Compound	Symmetry	Case	experimental value	Functional	Result
monoclinic copper vanadium manganese oxide (Cu4VMn3O8)	C2/m	-	-	PBE+U	lattice parameter a 11.44 Å; b 5.940 Å; lattice parameter c 6.098 Å; angle β between the conventional lattice vectors a and c 122.1 degrees
MnB2	P6/mmm	+1.5% biaxial strain in the (0001) plane	unstrained MnB2 (P6/mmm): a = 3.006, c = 3.038 Å (powder, 300 K, X-ray diffraction), density = 5.3 g/cm³	GGA-PBEsol	lattice parameter a 3.034 Å; lattice parameter c 2.860 Å; calculated density 5.575 g/cm³; mean nearest-neighbour (NN) spacing 1.922 Å; shortest Mn–neighbor distance in the first coordination shell 2.261 Å; maximum distance from Mn to its first-shell neighbors 2.261 Å
monoclinic niobium vanadium tungsten sulfide (NbVWS8)	Cm	-	-	r2SCAN+D3(BJ)	lattice parameter a 22.76 Å; b 4.465 Å; lattice parameter c 5.856 Å; calculated density 3.260 g/cm³; mean nearest-neighbour (NN) spacing 2.192 Å; angle β between the conventional lattice vectors a and c 90.28 degrees
orthorhombic titanium tin selenide (TiSnSe4)	Imma	-	-	r²SCAN	lattice parameter a 7.263 Å; b 7.732 Å; lattice parameter c 10.81 Å; calculated density 5.280 g/cm³; mean nearest-neighbour (NN) spacing 2.606 Å
tetragonal calcium lithium silicide (CaLi2Si2)	I4/mmm	at 6 GPa	-	LDA	lattice parameter a 3.886 Å; lattice parameter c 10.79 Å; calculated density 2.245 g/cm³; mean nearest-neighbour (NN) spacing 2.488 Å
wurtzite indium monoarsenide	-	-	a = 4.274 Å (wurtzite); InAs (zincblende, F-43m): density = 5.667 g/cm³	GGA-PBE	lattice parameter a 4.368 Å; lattice parameter c 7.175 Å; calculated density 5.315 g/cm³; mean nearest-neighbour (NN) spacing 2.678 Å; shortest As–neighbor distance in the first coordination shell 2.678 Å; maximum distance from As to its first-shell neighbors 2.687 Å
tetragonal magnesium tin oxide (MgSnO2)	P4mm	at 2 GPa	-	PBE+D3(BJ)	lattice parameter a 3.838 Å; lattice parameter c 4.302 Å; calculated density 4.585 g/cm³; mean nearest-neighbour (NN) spacing 2.048 Å; mean bond length between the Mg site and its 4 nearest neighbours 1.997 Å
rhombohedral Co4GeSi3	R3	-1% uniaxial strain along [11-20]	-	r²SCAN	lattice parameter a 6.252 Å; lattice parameter c 7.735 Å; calculated density 7.519 g/cm³; mean nearest-neighbour (NN) spacing 2.305 Å; shortest Ge–neighbor distance in the first coordination shell 2.348 Å; maximum distance from Ge to its first-shell neighbors 2.762 Å
trigonal magnesium copper zinc oxide (MgCuZn4O6)	P3m1	at 4 GPa	-	GGA-PBE	lattice parameter a 3.249 Å; lattice parameter c 15.63 Å; calculated density 5.175 g/cm³; mean nearest-neighbour (NN) spacing 1.971 Å; shortest Mg–neighbor distance in the first coordination shell 1.958 Å; maximum distance from Mg to its first-shell neighbors 1.981 Å
orthorhombic Zn3Ga intermetallic	Immm	-	-	GGA-PBE	lattice parameter a 2.610 Å; b 4.985 Å; lattice parameter c 10.17 Å; calculated density 6.675 g/cm³; mean nearest-neighbour (NN) spacing 2.610 Å; shortest Ga–neighbor distance in the first coordination shell 2.610 Å
monoclinic strontium hafnium tin oxide (Sr2HfSnO6)	C2/m	at 8 GPa	-	GGA-PBEsol	lattice parameter a 9.769 Å; b 5.643 Å; lattice parameter c 5.701 Å; calculated density 7.391 g/cm³; mean nearest-neighbour (NN) spacing 2.117 Å; shortest O–neighbor distance in the first coordination shell 2.034 Å
orthorhombic SiGe	Imm2	-1.5% biaxial strain in the (100) plane	-	GGA-PBEsol	lattice parameter a 3.970 Å; b 11.60 Å; lattice parameter c 5.465 Å; calculated density 3.987 g/cm³; mean nearest-neighbour (NN) spacing 2.356 Å; shortest Ge–neighbor distance in the first coordination shell 2.381 Å
Pt3NiGeSi3	Pm	-	-	GGA-PBEsol	lattice parameter a 5.490 Å; b 3.567 Å; lattice parameter c 5.906 Å; calculated density 11.50 g/cm³; mean nearest-neighbour (NN) spacing 2.380 Å; angle β between the conventional lattice vectors a and c 90.06 degrees
InVP2Br2	P-6m2	-0.5% biaxial strain in the (0001) plane	-	PBE+D3(BJ)	lattice parameter a 3.648 Å; lattice parameter c 11.77 Å; calculated density 4.744 g/cm³; mean nearest-neighbour (NN) spacing 2.600 Å; shortest In–neighbor distance in the first coordination shell 2.912 Å; maximum distance from In to its first-shell neighbors 2.912 Å
Fe5Co4Pd	P4/mmm	-0.5% biaxial strain in the (001) plane	-	GGA-PBEsol	lattice parameter a 2.739 Å; lattice parameter c 15.18 Å; calculated density 9.060 g/cm³; mean nearest-neighbour (NN) spacing 2.437 Å; shortest Pd–neighbor distance in the first coordination shell 2.646 Å; maximum distance from Pd to its first-shell neighbors 2.739 Å
trigonal In2PAs	P3m1	+3% biaxial strain in the (0001) plane	-	r²SCAN	lattice parameter a 4.375 Å; lattice parameter c 20.46 Å; calculated density 4.929 g/cm³; mean nearest-neighbour (NN) spacing 2.604 Å; shortest In–neighbor distance in the first coordination shell 2.564 Å; maximum distance from In to its first-shell neighbors 2.666 Å
hexagonal indium aluminum oxide (InAlO3)	P63/mmc	at 4.5 GPa	-	GGA-PBEsol	lattice parameter a 3.232 Å; lattice parameter c 11.82 Å; calculated density 5.894 g/cm³; mean nearest-neighbour (NN) spacing 1.926 Å; shortest O–neighbor distance in the first coordination shell 1.866 Å; maximum distance from O to its first-shell neighbors 1.869 Å
trigonal Au7Ag3Sn2Bi3 intermetallic	P3m1	at 6 GPa	-	GGA-PBE	lattice parameter a 4.556 Å; lattice parameter c 18.53 Å; calculated density 12.80 g/cm³; mean nearest-neighbour (NN) spacing 2.809 Å; shortest Sn–neighbor distance in the first coordination shell 2.763 Å; maximum distance from Sn to its first-shell neighbors 3.228 Å
monoclinic PtNi5 intermetallic	P2/m	+2.25% uniaxial strain along [010]	-	GGA-PBE	lattice parameter a 4.349 Å; b 2.664 Å; lattice parameter c 6.182 Å; calculated density 11.33 g/cm³; mean nearest-neighbour (NN) spacing 2.494 Å; shortest Ni–neighbor distance in the first coordination shell 2.466 Å
monoclinic tantalum niobium nitride (Ta3Nb4N7)	C2/m	-	-	GGA-PBEsol	lattice parameter a 13.39 Å; b 3.091 Å; lattice parameter c 7.677 Å; calculated density 11.42 g/cm³; mean nearest-neighbour (NN) spacing 2.164 Å; angle β between the conventional lattice vectors a and c 112.1 degrees
trigonal manganese iron selenide (MnFeSe2)	P-3m1	-1.6% uniaxial strain along [0001]	-	GGA-PBE	lattice parameter a 3.826 Å; lattice parameter c 5.210 Å; calculated density 6.755 g/cm³; mean nearest-neighbour (NN) spacing 2.515 Å; shortest Mn–neighbor distance in the first coordination shell 2.605 Å; maximum distance from Mn to its first-shell neighbors 2.652 Å
trigonal sodium nickel aluminum fluoride (NaNiAlF6)	P321	-	-	PBE+U	lattice parameter a 8.765 Å; lattice parameter c 4.690 Å
hexagonal tantalum molybdenum selenide (TaMoSe4)	P-6m2	+3% biaxial strain in the (0001) plane	-	PBE+D3(BJ)	lattice parameter a 3.464 Å; lattice parameter c 12.16 Å; calculated density 7.793 g/cm³; mean nearest-neighbour (NN) spacing 2.582 Å; shortest Ta–neighbor distance in the first coordination shell 2.601 Å; maximum distance from Ta to its first-shell neighbors 2.601 Å
trigonal tungsten molybdenum nitride (WMoN2)	P3m1	-	-	GGA-PBE	lattice parameter a 5.738 Å; lattice parameter c 5.727 Å; calculated density 12.52 g/cm³; mean nearest-neighbour (NN) spacing 2.163 Å; shortest N–neighbor distance in the first coordination shell 2.143 Å; maximum distance from N to its first-shell neighbors 2.240 Å